First-principles data

VSnNbS<sub>6</sub> (vanadium tin niobium sulfide) in No. 8 by r2SCAN+D3(BJ) → net magnetic moment μ 0.22 Bohr magnetons per atom
Lu-Mn-Sn compound LuMn<sub>2</sub>Sn<sub>2</sub> in No. 139 by PBEsol+SOC (remark: not the ground state) → net magnetic moment μ 1.35 Bohr magnetons per atom
VTiMoS<sub>6</sub> (vanadium titanium molybdenum sulfide) in No. 156, using the WTiMoS<sub>6</sub> cell parameters by r2SCAN+rVV10 → net magnetic moment μ 0.11 Bohr magnetons per atom
Ag<sub>2</sub>MnSiS<sub>4</sub> in No. 121, collinear up-up-down state by vdW-DF2 → net magnetic moment μ 0.21 Bohr magnetons per atom
D019 WCo<sub>3</sub> by HSE06 hybrid DFT → net magnetic moment μ 0.64 Bohr magnetons per atom
Co-Ag compound CoAg in No. 11 by r2SCAN meta-GGA → net magnetic moment μ 0.96 Bohr magnetons per atom
Y<sub>2</sub>Mo<sub>2</sub>O<sub>7</sub> (yttrium molybdenum oxide) in No. 227, uniaxial strain ε = +0.8% along [001] by DFT (PBEsol) → net magnetic moment μ 0.36 Bohr magnetons per atom
Ta-Mn-Pd compound Ta<sub>2</sub>MnPd<sub>9</sub> in No. 123 by DFT-LDA → net magnetic moment μ 0.41 Bohr magnetons per atom
Y-Co-Zn compound Y<sub>3</sub>CoZn<sub>2</sub> in No. 123, pressure: 3 GPa by optPBE-vdW → net magnetic moment μ 0.06 Bohr magnetons per atom
Ba<sub>2</sub>LaIrO<sub>6</sub> (barium lanthanum iridium oxide) in No. 12 by vdW-DF2 → net magnetic moment μ 0.20 Bohr magnetons per atom
V<sub>2</sub>MoSeTe<sub>5</sub> in No. 8 by vdW-DF-cx → net magnetic moment μ 0.17 Bohr magnetons per atom
Mn-Au-Ga compound MnAu<sub>2</sub>Ga in No. 225, using the MnRh<sub>2</sub>Ga cell parameters by AM05 → net magnetic moment μ 0.91 Bohr magnetons per atom
Fe-Mo compound Fe<sub>3</sub>Mo in No. 223, using the CrFe<sub>3</sub> cell parameters by DFT (PBEsol) → net magnetic moment μ 1.30 Bohr magnetons per atom
MgTaCo4Ga2 in P4/mmm by r2SCAN meta-GGA → net magnetic moment μ 0.20 Bohr magnetons per atom
Na<sub>3</sub>CrH<sub>6</sub> (sodium chromium hydride) in No. 12, -1.5% (001) biaxial strain by mBJ → net magnetic moment μ 0.30 Bohr magnetons per atom
Fe-Co-Ni compound Fe<sub>2</sub>CoNi<sub>5</sub> in No. 47 by r2SCAN meta-GGA → net magnetic moment μ 1.40 Bohr magnetons per atom
Co-Ru-Ni-Cu compound Co<sub>2</sub>RuNiCu<sub>3</sub> in No. 42, I4mm-type order, 40% pairs of dissimilar atoms by vdW-DF2 → net magnetic moment μ 0.30 Bohr magnetons per atom
FeCuSe<sub>3</sub> (iron copper selenide) in No. 148 by HSEsol → net magnetic moment μ 0.00 Bohr magnetons per atom
Nb-Mn-Ga compound NbMn<sub>2</sub>Ga in No. 225, using the MoMn<sub>2</sub>Ga cell parameters by r2SCAN+rVV10 → net magnetic moment μ 1.30 Bohr magnetons per atom
CuMnO2 in P-1, +2% uniaxial strain along [100], other dimensions held by mBJ → net magnetic moment μ 0.00 Bohr magnetons per atom
NaCl-type NpAs by SCAN+rVV10 → net magnetic moment μ 1.98 Bohr magnetons per atom
Cs<sub>2</sub>RhF<sub>6</sub> (cesium rhodium fluoride) in No. 164 by HSE06 hybrid DFT → net magnetic moment μ 0.11 Bohr magnetons per atom
Nb-Mo-Ni-Co compound NbMoNi<sub>2</sub>Co<sub>4</sub> in No. 65 by DFT (PBEsol) → net magnetic moment μ 0.05 Bohr magnetons per atom
Ti5Cr3C2N2 in C2 by DFT (PBEsol) → net magnetic moment μ 0.07 Bohr magnetons per atom
UCuP2 in I4/mmm, +4.5% biaxial strain in the (001) plane by HSE06 hybrid DFT → net magnetic moment μ 0.51 Bohr magnetons per atom; vs observed: UCuP2 (I4/mmm): net moment = 0.245 μB/atom (by magnetic measurements, on a single crystal)
Fe2Co in P-3m1, -2.4% biaxial strain in the (0001) plane by HSE12s → net magnetic moment μ 2.62 Bohr magnetons per atom
Nb<sub>2</sub>WVO<sub>8</sub> (niobium tungsten vanadium oxide) in No. 65 by DFT (PBEsol) (remark: not the ground state) → net magnetic moment μ 0.17 Bohr magnetons per atom
Fe-Pt-Cu-Ni compound FePtCuNi<sub>2</sub> in No. 8, R3m-type order, 20% pairs of dissimilar atoms by DFT (PBEsol) → net magnetic moment μ 0.80 Bohr magnetons per atom
MgCdCoAs2O8 in P1 by HSE06 hybrid DFT → net magnetic moment μ 0.23 Bohr magnetons per atom
Zr<sub>2</sub>VS<sub>4</sub>Se<sub>2</sub> in No. 156, pressure: 4 GPa by r2SCAN+D3(BJ) → net magnetic moment μ 0.11 Bohr magnetons per atom
Sc2FeZn4Ge2 in I4/mmm, on the lattice of Sc2FeAl4Ge2 by DFT-LDA → net magnetic moment μ 0.20 Bohr magnetons per atom
U-Cu-Ga compound UCuGa in No. 189 by HSE06 hybrid DFT (remark: doubtful: it relaxed to a cell whose proportions differ from the given one's by over 8%) → net magnetic moment μ 1.01 Bohr magnetons per atom